{"formula": "TaS2", "case": "sheet", "xc": "PBEsol", "remark": "without LO-TO splitting", "highest optical phonon frequency at Γ [cm-1]": 392}
{"formula": "MoSi2-type Au2Al", "sg": "I4/mmm", "case": "-2% uniaxial strain along [001]", "xc": "PBEsol", "remark": "without LO-TO splitting", "highest optical phonon frequency at Γ [cm-1]": 198}
{"formula": "B2 NiAl", "sg": "Pm-3m", "xc": "PBEsol", "remark": "without LO-TO splitting", "highest optical phonon frequency at Γ [cm-1]": 303}
{"formula": "Ge2SSe", "case": "2D slab, uniaxial Δa/a_0 = +2%, with a the shortest lattice vector", "xc": "LDA", "remark": "without LO-TO splitting", "highest optical phonon frequency at Γ [cm-1]": 311}
{"formula": "NbV2O6", "sg": "P-3m1, trigonal", "xc": "MACE-MPA-0 (machine-learned potential)", "remark": "without LO-TO splitting", "highest optical phonon frequency at Γ [cm-1]": 562}
{"formula": "layered perovskite Cs3Sb2Br9", "xc": "r2SCAN", "remark": "without LO-TO splitting", "highest optical phonon frequency at Γ [cm-1]": 206, "experiment": "highest zone-centre phonon 210.9 cm⁻¹ (trigonal layered halide perovskite, powder, Raman scattering)"}
{"formula": "beta-GaAlO3", "case": "+3.6% biaxial strain parallel to (010)", "xc": "PBE", "remark": "without LO-TO splitting", "highest optical phonon frequency at Γ [cm-1]": 734}
{"formula": "hexagonal Na3P", "xc": "LDA", "remark": "without LO-TO splitting", "highest optical phonon frequency at Γ [cm-1]": 247}
{"formula": "fluorite-type CoSi2", "sg": "Fm-3m", "case": "-0.8% biaxial strain in the (001) plane", "xc": "rev-vdW-DF2", "remark": "without LO-TO splitting", "highest optical phonon frequency at Γ [cm-1]": 337}
{"formula": "CsCuMoS4", "sg": "F-43m", "xc": "PBEsol", "remark": "without LO-TO splitting", "highest optical phonon frequency at Γ [cm-1]": 528}
{"formula": "L10 TiGa", "case": "uniaxial strain ∥ [001]: +2.4%, transverse dimensions constant", "xc": "r2SCAN", "remark": "without LO-TO splitting", "highest optical phonon frequency at Γ [cm-1]": 252}
{"formula": "NaCl-type NaH", "xc": "PBE+D4", "remark": "without LO-TO splitting", "highest optical phonon frequency at Γ [cm-1]": 530, "experiment": "highest zone-centre phonon 500.3 cm⁻¹ (powder, zone-centre TO phonon)"}
{"formula": "Ir2NiCuAl4", "sg": "Cmmm, orthorhombic", "xc": "PET-OMat-S (machine-learned potential)", "remark": "without LO-TO splitting", "highest optical phonon frequency at Γ [cm-1]": 385}
{"formula": "Fe3Co2Ni", "sg": "Cmmm, orthorhombic", "xc": "EAM (force field)", "remark": "doubtful: it relaxed to a cell whose proportions differ from the given one's by over 8%; without LO-TO splitting", "highest optical phonon frequency at Γ [cm-1]": 310}
{"formula": "cubic BaTiO3", "sg": "Pm-3m", "case": "-0.8% biaxial strain in the (001) plane", "xc": "rigid-ion Morse (force field)", "remark": "without LO-TO splitting", "highest optical phonon frequency at Γ [cm-1]": 652, "experiment": "unstrained BaTiO3 (tetragonal perovskite, P4mm): highest zone-centre phonon 520 cm⁻¹ (powder, 300 K, Raman spectroscopy)"}
{"formula": "CsICl2", "sg": "R-3m, rhombohedral", "case": "[0001]–[1-100] shear strain: +4.5%", "xc": "MACE-MPA-0 (machine-learned potential)", "remark": "without LO-TO splitting", "highest optical phonon frequency at Γ [cm-1]": 258}
{"formula": "Sc2Sn2O7", "sg": "Fd-3m, cubic", "xc": "MACE-MPA-0 (machine-learned potential)", "remark": "without LO-TO splitting", "highest optical phonon frequency at Γ [cm-1]": 751}
{"formula": "hcp Li", "sg": "P63/mmc", "xc": "PBEsol", "remark": "without LO-TO splitting", "highest optical phonon frequency at Γ [cm-1]": 319}
{"formula": "NbW3Se8", "sg": "Imm2, orthorhombic", "xc": "GFN1-xTB (tight binding)", "remark": "without LO-TO splitting", "highest optical phonon frequency at Γ [cm-1]": 303}
{"formula": "VSe2", "case": "sheet", "xc": "PBEsol", "remark": "without LO-TO splitting", "highest optical phonon frequency at Γ [cm-1]": 352}
{"formula": "NbW2VSi5", "sg": "Cm, monoclinic", "xc": "PET-OMat-S (machine-learned potential)", "remark": "without LO-TO splitting", "highest optical phonon frequency at Γ [cm-1]": 402}
{"formula": "hcp Hf", "sg": "P63/mmc", "xc": "r2SCAN", "remark": "without LO-TO splitting", "highest optical phonon frequency at Γ [cm-1]": 94}
{"formula": "CuPt-ordered InGaSb2", "sg": "R3m, rhombohedral", "case": "-2.4% biaxial strain parallel to (0001)", "xc": "PET-MAD-S 1.6 (machine-learned potential)", "remark": "without LO-TO splitting", "highest optical phonon frequency at Γ [cm-1]": 210}
{"formula": "SnSi5", "sg": "P3m1, trigonal", "case": "(0001) in-plane biaxial strain of +1%, no out-of-plane cell relaxation", "xc": "PET-MAD-S 1.6 (machine-learned potential)", "remark": "without LO-TO splitting", "highest optical phonon frequency at Γ [cm-1]": 488}